{"formula": "Au3TaTe4", "sg": "P-43m", "xc": "r2SCAN", "elastic tensor component C44 [GPa]": 16.41, "isotropic Poisson ratio (VRH)": 0.262, "speed of sound (longitudinal, polycrystalline) [km/s]": 2.465, "S-wave velocity of the polycrystalline material [km/s]": 1.400, "θ_D^el [K]": 147.5}
{"formula": "tetragonal AgAlO₄Si", "sg": "I4̄, tetragonal", "xc": "HSE06", "calculated band gap [eV]": 4.0}
{"formula": "Cu3Au-type Cu₃Pd", "case": "at 1.5 GPa", "expt.": "Cu3Pd (Pm-3m) at ambient pressure: volume 12.56 Å³/atom (diffraction)", "xc": "r2SCAN-L", "volume [Å³ per atom]": 13}
{"formula": "MgZn4O5", "sg": "I4/mmm", "case": "+0.75% biaxial strain in the (100) plane", "xc": "PET-OMAD-S (machine-learned potential)", "lattice thermal conductivity (κ_xx + κ_yy + κ_zz)/3 at 300 K [W/(m·K)]": 6.373, "κ_L perpendicular to c at 300 K [W/(m·K)]": 6.931, "direction-averaged lattice contribution to the thermal conductivity at 300 K with every element isotopically pure [W/(m·K)]": 6.425}
{"formula": "hexagonal boron nitride", "case": "+1.5% uniaxial strain along [1-100]", "expt.": "unstrained BN (hexagonal, P63/mmc): band gap 6.4 eV (approximate)", "xc": "RS-DDH", "calculated band gap [eV]": 6.2}
{"formula": "trigonal CsScSe₂", "sg": "P3̄m1, trigonal", "xc": "G0W0+BSE", "refractive index at 589 nm including excitonic effects": 2.519}
{"formula": "monoclinic HfSe₆Sn₂", "sg": "C2/m, monoclinic", "case": "on the lattice of TiSn2Se6", "xc": "SCAN+rVV10", "calculated band gap [eV]": 0.2}
{"formula": "orthorhombic CuPd₂V", "sg": "F222, orthorhombic", "xc": "PBEsol+DMFT", "calculated band gap [eV]": 0.0}
{"formula": "orthorhombic CaLaNi₂Si₄", "sg": "Amm2, orthorhombic", "case": "+2% biaxial strain in the (100) plane", "xc": "HSE06", "electronic density of states near the Fermi level (within about 0.2 eV) [states/eV per atom]": 0.320, "elastic strain energy [meV per atom]": 8.834, "average in-plane stress (σ_xx + σ_yy)/2 (tensile > 0) [GPa]": 3.762}
{"formula": "rhombohedral ordered Mg₀.₂Hg₀.₂Zn₀.₆Se", "sg": "R3m, rhombohedral", "xc": "LDA", "calculated band gap [eV]": 0.3}
{"formula": "monoclinic AgAsO₃", "sg": "C2/m, monoclinic", "xc": "PBEsol", "remark": "doubtful: the gap is so narrow that the bands may be inverted", "effective mass of electrons [m₀]": 0.23}
{"formula": "tetragonal MgRbSb", "sg": "P4/nmm, tetragonal", "xc": "PET-OMAD-S (machine-learned potential)", "volume [Å³ per atom]": 33}
{"formula": "InGa", "sg": "P4/mmm", "xc": "HSE12s", "remark": "doubtful", "mean magnitude of the group velocity on the Fermi surface [10⁵ m/s]": 16.80}
{"formula": "trigonal AsBGaSb", "sg": "P3m1, trigonal", "xc": "PET-MAD-S 1.6 (machine-learned potential)", "arithmetic mean of the Voigt and Reuss shear moduli [GPa]": 46.91, "polycrystalline Young's modulus (Hill) [GPa]": 116.5, "elastic tensor component C11 [GPa]": 131.1, "elastic tensor component C12 [GPa]": 33.74, "elastic tensor component C13 [GPa]": 44.70, "elastic tensor component C33 [GPa]": 180.0}
{"formula": "tetragonal AlNi₂Y", "sg": "P4/mmm, tetragonal", "case": "on the lattice of ScNi2Al", "xc": "HSE06", "electronic density of states near the Fermi level (within about 0.2 eV) [states/eV per atom]": 0.390, "mean magnitude of the group velocity on the Fermi surface [10⁵ m/s]": 6.576}
{"formula": "orthorhombic Ge₂PbSi", "sg": "Pmm2, orthorhombic", "xc": "LAK", "electronic density of states near the Fermi level (within about 0.2 eV) [states/eV per atom]": 0.048}
{"formula": "cubic Mo₅Ti₃", "sg": "Im3̄m, cubic", "xc": "r2SCAN", "ρ [g cm⁻³]": 8.297, "mean NN distance [Å]": 2.726, "lattice parameter a [Å]": 6.295, "mean bond length between the Ti site and its 8 nearest neighbours [Å]": 2.726}
{"formula": "triclinic As₂OSSe", "sg": "P1, triclinic", "case": "-1.6% biaxial strain in the (010) plane", "xc": "PET-MAD-S 1.6+D3(BJ) (machine-learned potential)", "lowest q = 0 optical phonon frequency ν_opt (minus sign if imaginary) [1/cm]": 42.47}
{"formula": "orthorhombic N₂Nb₂TiV", "sg": "Imm2, orthorhombic", "xc": "PBEsol", "volume [Å³ per atom]": 13}
{"formula": "NiIr3", "sg": "Pm-3m", "xc": "HSE12s", "remark": "doubtful", "total magnetic moment per atom [μB/atom]": 0.8}
{"formula": "rhombohedral Hf₃N₃Ti", "sg": "R3m, rhombohedral", "xc": "HSE06", "calculated band gap [eV]": 0.0}
{"formula": "trigonal PtSSe₃Zr", "sg": "P3m1, trigonal", "xc": "HSE06+D3(BJ)", "volume [Å³ per atom]": 21}
{"formula": "GeTe2", "sg": "P-3m1", "case": "on the lattice of SiTe2", "expt.": "GeTe2 (amorphous): optical gap 0.85 eV (film, as-deposited, 100 nm thick, Tauc plot)", "xc": "SCAN+rVV10", "calculated band gap [eV]": 0.0}
{"formula": "tetragonal AuInY₂", "sg": "P4/mmm, tetragonal", "xc": "BLYP", "electronic density of states near the Fermi level (within about 0.2 eV) [states/eV per atom]": 0.640}
{"formula": "tetragonal dimanganese boride", "sg": "I4/mcm, tetragonal", "case": "on the lattice of Co2B", "xc": "r2SCAN", "mean NN distance [Å]": 2.128, "mean bond length between the Mn site and its 15 nearest neighbours [Å]": 2.451}
{"formula": "Ba2SnGe", "sg": "Amm2", "case": "+1.5% biaxial strain in the (001) plane", "xc": "r2SCAN", "lowest q = 0 optical phonon frequency ν_opt (minus sign if imaginary) [1/cm]": 64.00}
{"formula": "N", "sg": "C2221", "case": "at 1 GPa", "xc": "r2SCAN+D3(BJ)-ATM", "volume [Å³ per atom]": 18}
{"formula": "tetragonal Al₂AuNb", "sg": "P4/mmm, tetragonal", "xc": "PBEsol", "volume [Å³ per atom]": 16}
{"formula": "tetragonal AsCaCuN", "sg": "P4/nmm, tetragonal", "xc": "PBEsol", "lowest q = 0 optical phonon frequency ν_opt (minus sign if imaginary) [1/cm]": 86.66, "phonon-induced electrical resistivity parallel to the basal plane at 300 K [micro-ohm cm]": 10.93, "phonon resistivity ρ_ph parallel to c at T = 300 K [micro-ohm cm]": 158.9, "electron-phonon coupling strength λ": 0.234, "conduction-electron mean free path at 300 K [nm]": 13.02}
{"formula": "FeB-type hafnium monosilicide", "sg": "Pnma, orthorhombic", "case": "at 2.5 GPa", "xc": "r2SCAN", "maximum distance from Si to its first-shell neighbors [Å]": 2.863, "volumetric change [%]": -1.515}
{"formula": "cubic CuInY₂", "sg": "Fm3̄m, cubic", "xc": "r2SCAN", "electronic density of states near the Fermi level (within about 0.2 eV) [states/eV per atom]": 0.642, "mean magnitude of the group velocity on the Fermi surface [10⁵ m/s]": 3.127, "arithmetic mean of the Voigt and Reuss shear moduli [GPa]": 32.83, "polycrystalline Young's modulus (Hill) [GPa]": 84.74, "elastic tensor component C11 [GPa]": 100.8, "elastic tensor component C12 [GPa]": 50.84}
{"formula": "tetragonal GePt₂", "sg": "I4/mmm, tetragonal", "xc": "RPA@r2SCAN", "ΔE_f [eV/atom]": -0.4}